DFT results

When Mg3Pd2 (R-3) is calculated with r2SCAN meta-GGA, the minimum Mg–Pd interatomic distance is 2.62 Å.
We ran r2SCAN meta-GGA on Cu2InGa2 (#194) and found that its 3d orbital population per Cu atom (occupied states) is 9.7, its band center ε_3d − EF of occupied Cu states is -3.55 eV, its 5s orbital population per In atom (occupied states) is 1.3, its band center ε_5s − EF of occupied In states is -5.29 eV, its 5p orbital population per In atom (occupied states) is 2.1 and its band center ε_5p − EF of occupied In states is -3.35 eV.
When Cr2Ni9Sb (P4/mmm) is calculated with r2SCAN meta-GGA, the intensity reflection coefficient at 450 nm is 59 %, the intensity reflection coefficient at 550 nm is 64 %, the intensity reflection coefficient at 633 nm is 65 % and the intensity reflection coefficient at 650 nm is 66 %.
When CaZn3Al4 (#123) is calculated with r2SCAN meta-GGA, the average Bader volume per Ca atom is 14.4 Å³, the average Bader volume per Zn atom is 25.8 Å³ and the average Bader volume per Al atom is 13.8 Å³.
We ran r2SCAN+U on CaFe3Si4O12 (C2) and found that its Néel temperature TN is 23 K, its mean-field critical temperature is 46 K, its paramagnetic Curie–Weiss temperature is 34 K, its bandwidth of the spin-wave dispersion is 11 meV, its spin-wave velocity vsw (maximum) is 0.70 km s⁻¹ and its spin-wave velocity along the slowest direction is 0.43 km s⁻¹.
We ran r2SCAN shifted to the HSE06 gap on ordered Na0.25Li0.75NH2 (#82) and found that its refractive index extrapolated to infinite wavelength is 1.56, its high-frequency dielectric constant is 2.42, its index of refraction at 589 nm is 1.58, its optical birefringence (λ → ∞) is 0.012, its optical birefringence at 589 nm is 0.015 and its Abbe coefficient is 35.
When CaZn2As2 (#164) is calculated with r2SCAN meta-GGA, the minimum Zn–As interatomic distance is 2.51 Å and the minimum Ca–As interatomic distance is 3.00 Å.
When HfPtAu (#107) is calculated with r2SCAN meta-GGA, the heat of formation is -0.97 eV atom⁻¹.
When V2FeRh5 (#55) is calculated with r2SCAN meta-GGA, the average Bader volume per V atom is 9.3 Å³, the average Bader volume per Fe atom is 10.7 Å³ and the average Bader volume per Rh atom is 15.4 Å³.
We ran r2SCAN meta-GGA on Co3Ge (Fm-3m) and found that its unscreened plasma energy of the conduction electrons is 6.41 eV, its lowest volume plasmon energy Ep is 17.97 eV, its solar absorptance of an opaque sample is 40 %, its fraction of daylight transmitted by a 10-nm-thick film is 21 % and its mean imaginary dielectric constant ε₂ due to interband transitions at wavelengths of 800 to 2500 nm is 9.2.
When LiBa2TcN4 (#11) is calculated with r2SCAN meta-GGA, the Vzz at the Li nucleus is 0.39 ×10²¹ V/m², the EFG asymmetry parameter η at the Li site is 0.16, the Li quadrupolar coupling constant CQ (absolute value) is 0.375 MHz, the highest Li NQR frequency is 0.188 MHz, the Vzz at the Tc nucleus is 1.46 ×10²¹ V/m² and the EFG asymmetry parameter η at the Tc site is 0.70.
When K2Cr2O7 (#15) is calculated with r2SCAN meta-GGA, the shear modulus is 11.1 GPa, the Young's modulus E is 28.9 GPa, the Poisson's coefficient ν is 0.30, the ρ is 2.75 g/cm3, the bulk modulus is 23.8 GPa and the elastic anisotropy index Aᵁ is 1.4. Measurements on K2Cr2O7 (triclinic, P-1) find a density of 2.69 g/cm³.
We ran r2SCAN+U on KCo(HCO2)3 (P6322) and found that its atomic volume is 13.0 A^3/atom. In the lab, it shows a volume of 12.77 Å³/atom (180 K, diffraction).
When CaMnCuGe2 (#119) is calculated with r2SCAN meta-GGA, the bulk resistivity times mean free path along the axis where the product is largest is 127 ×10⁻¹⁶ Ω m².
When Y3WO6(BO3) (#173) is calculated with r2SCAN meta-GGA, the 4d orbital population per Y atom (occupied states) is 1.1, the VBM-referenced center of mass of the occupied Y 4d partial DOS is -2.61 eV, the 5d orbital population per W atom (occupied states) is 3.0, the VBM-referenced center of mass of the occupied W 5d partial DOS is -4.07 eV, the 2p orbital population per B atom (occupied states) is 1.0 and the VBM-referenced center of mass of the occupied B 2p partial DOS is -4.28 eV.
We ran r2SCAN+rVV10 on AuBi2As (#160) and found that its atomic volume is 25.8 A^3/atom.
When La3Ti2TaO11 (#26) is calculated with r2SCAN meta-GGA, the atomic volume is 13.1 A^3/atom.
When BaGa2TeO6 (#15) is calculated with r2SCAN shifted to the HSE06 gap, the refractive index extrapolated to infinite wavelength is 1.87, the high-frequency dielectric constant is 3.50, the index of refraction at 589 nm is 1.91, the optical birefringence (λ → ∞) is 0.109, the optical birefringence at 589 nm is 0.119 and the Abbe coefficient is 30.
We ran r2SCAN meta-GGA on SrNb7O9 (#123) and found that its bulk modulus is 216 GPa.
When Na2Sr3NpS6 (#12) is calculated with r2SCAN+rVV10, the spacing between the uppermost valence band and the next one of like spin is 0.00 eV.
When Ta4Nb4Tc (#139) is calculated with r2SCAN meta-GGA, the intensity reflection coefficient at 450 nm is 56 %, the intensity reflection coefficient at 550 nm is 53 %, the intensity reflection coefficient at 633 nm is 53 % and the intensity reflection coefficient at 650 nm is 53 %.
We ran HSE06 hybrid DFT on C28H18N4O2 (#2) and found that its calculated VBM–CBM gap is 1.97 eV.
We ran r2SCAN meta-GGA on Lu3O2F5 (#62) and found that its minimum Lu–O interatomic distance is 2.16 Å and its minimum Lu–F interatomic distance is 2.17 Å.
When Hf6AuSn2 (#189) is calculated with r2SCAN meta-GGA, the bulk resistivity times mean free path along the axis where the product is largest is 63.1 ×10⁻¹⁶ Ω m².